Computed values

As measured, unstrained Ge3N4 (P31c) has a = 8.202, c = 5.941 Å (powder). As measured, unstrained Ge3N4 (α, P31c) has a density of 5.25 g/cm³. Calculations on α-germanium nitride (-1% biaxial strain in the (0001) plane) with r2SCAN yield a lattice constant a of 8.139 Å, a lattice constant c of 5.984 Å, a density of 5.300 g/cm³, a mean distance to the nearest neighbour of 1.827 Å, a shortest distance from Ge to its first shell of neighbours of 1.821 Å and a longest distance from Ge to its first shell of neighbours of 1.846 Å.
Calculations on HfMoN2 (P3m1) (-2.4% biaxial strain in the (0001) plane) with PBEsol yield a lattice constant a of 2.868 Å, a lattice constant c of 17.39 Å, a density of 12.17 g/cm³, a mean distance to the nearest neighbour of 2.186 Å, a shortest distance from Mo to its first shell of neighbours of 2.161 Å and a longest distance from Mo to its first shell of neighbours of 2.172 Å.